{"formula": "Zn₂GeSe₄", "sg": "I4̄, tetragonal", "xc": "HSE06 hybrid DFT", "calculated Eg (direct) [eV]": 2.01, "calculated band gap including spin-orbit coupling [eV]": 1.87}
{"formula": "BaMgTe₂", "sg": "Pnma, orthorhombic", "xc": "HSE06 hybrid DFT", "calculated Eg (direct) [eV]": 2.02, "calculated band gap including spin-orbit coupling [eV]": 1.87}
{"formula": "Tb2CuGe4O12", "sg": "P-1", "xc": "HSE06 hybrid DFT", "remark": "4f levels left out", "calculated Eg (direct) [eV]": 4.49, "calculated band gap including spin-orbit coupling [eV]": 4.42}
{"formula": "columbite-type MgV₂O₆", "xc": "SCAN", "calculated Eg (direct) [eV]": 2.54}
{"formula": "CaPdTeO₆", "sg": "P3̄1c, trigonal", "xc": "r2SCANh", "calculated Eg (direct) [eV]": 3.25, "ρ [g/cc]": 5.33, "energy relative to competing phases [meV per atom]": -56}
{"formula": "PbY₂Te₄", "sg": "P2/m, monoclinic", "xc": "HSE06 hybrid DFT", "calculated Eg (direct) [eV]": 1.75, "calculated band gap including spin-orbit coupling [eV]": 1.32}
{"formula": "TiSiO4", "sg": "Cmmm", "xc": "HSE06 hybrid DFT", "calculated Eg (direct) [eV]": 2.76, "ρ [g/cc]": 4.29, "energy relative to competing phases [meV per atom]": 169}
{"formula": "LaCu₃Cr₄O₁₂", "sg": "Im3̄, cubic", "xc": "r2SCAN meta-GGA", "calculated Eg (direct) [eV]": 0.50}
{"formula": "Sn2P2Se6", "sg": "Pc", "observed": "band gap 2.0 eV (77 K)", "xc": "HSE06 hybrid DFT", "calculated Eg (direct) [eV]": 2.15}
{"formula": "Sr₂CeO₄", "sg": "Pbam, orthorhombic", "xc": "HSE06 hybrid DFT", "calculated Eg (direct) [eV]": 4.28}
{"formula": "Tl₂TeS₄", "sg": "C2/m, monoclinic", "xc": "HSE06 hybrid DFT", "calculated Eg (direct) [eV]": 1.52}
{"formula": "MgGeTeO6", "sg": "P-31c", "xc": "HSE06 hybrid DFT", "calculated Eg (direct) [eV]": 5.00, "calculated band gap including spin-orbit coupling [eV]": 4.89, "ρ [g/cc]": 5.47, "energy relative to competing phases [meV per atom]": -10}
{"formula": "ZnGa₃ON₃", "sg": "P1, triclinic", "xc": "HSE06 hybrid DFT", "calculated Eg (direct) [eV]": 2.61, "calculated band gap including spin-orbit coupling [eV]": 2.61, "ρ [g/cc]": 5.98, "energy relative to competing phases [meV per atom]": 33}
{"formula": "Sr₃MgGe₂O₈", "sg": "C2/c, monoclinic", "xc": "HSE06 hybrid DFT", "calculated Eg (direct) [eV]": 5.66}
{"formula": "MgGa₂GeN₄", "sg": "I4̄2m, tetragonal", "xc": "HSE06 hybrid DFT", "calculated Eg (direct) [eV]": 3.47, "calculated band gap including spin-orbit coupling [eV]": 3.47}
{"formula": "AgMg₂AlS₄", "sg": "Pmn2₁, orthorhombic", "xc": "HSE06 hybrid DFT", "calculated Eg (direct) [eV]": 3.91, "calculated band gap including spin-orbit coupling [eV]": 3.82}
{"formula": "KNaO", "sg": "P4/nmm, tetragonal", "xc": "HSE06 hybrid DFT", "calculated Eg (direct) [eV]": 3.94}
{"formula": "Zn₂AsN₃", "sg": "Cmc2₁, orthorhombic", "xc": "HSE06 hybrid DFT", "calculated Eg (direct) [eV]": 3.18, "ρ [g/cc]": 5.95, "energy relative to competing phases [meV per atom]": 82}
{"formula": "TlLaMo₂O₈", "sg": "I4̄, tetragonal", "xc": "HSE06 hybrid DFT", "calculated Eg (direct) [eV]": 3.52, "calculated band gap including spin-orbit coupling [eV]": 3.32, "ρ [g/cc]": 5.91, "energy relative to competing phases [meV per atom]": 38}
{"formula": "NiCr2O4", "sg": "I41md", "observed": "NiCr2O4 (spinel, Fd-3m): optical gap 1.8 eV (ceramic, 298 K, direct-transition plot, UV-Vis absorption)", "xc": "HSE06 hybrid DFT", "calculated Eg (direct) [eV]": 3.76}
{"formula": "ordered Mg₀.₅Hg₀.₅Te", "sg": "I4̄2d, tetragonal", "xc": "HSE06 hybrid DFT", "calculated Eg (direct) [eV]": 1.63, "calculated band gap including spin-orbit coupling [eV]": 1.35}
{"formula": "inverse spinel Zn₂SnO₄", "sg": "P4₁22, tetragonal", "observed": "Zn2SnO4 (spinel, Fd-3m): density 6.393 g/cm³ (X-ray density)", "xc": "HSE06 hybrid DFT", "calculated Eg (direct) [eV]": 3.28, "ρ [g/cc]": 6.40}
{"formula": "In₇IrSe₂₀", "sg": "P1, triclinic", "xc": "HSE06 hybrid DFT", "calculated Eg (direct) [eV]": 1.71}
{"formula": "Tb₂SnS₅", "sg": "Pbam, orthorhombic", "xc": "HSE06 hybrid DFT", "remark": "4f levels left out", "calculated Eg (direct) [eV]": 0.99, "calculated band gap including spin-orbit coupling [eV]": 0.93}